Q: What does r2SCAN+rVV10 give for CuS [R-3m]?
A: The volume is 17.0 Å3/atom.
Experiment gives CuS (P63/mmc) a volume of 17.01 Å³/atom (diffraction).

Q: What does HSE06+D3 give for monoclinic RbMg2InCl6 [P21/m, No. 11]?
A: The volume is 24.0 Å3/atom.

Q: What does r2SCAN meta-GGA give for orthorhombic PdP2O6 [Pmna, No. 53]?
A: The volume is 13.6 Å3/atom.
Experiment gives PdP2O6 (Pmna) a volume of 13.41 Å³/atom (diffraction).

Task: estimate the DFT (PBEsol) result for tetragonal Li2RuSi [I4/mmm, No. 139].
Answer: volume 13.1 Å3/atom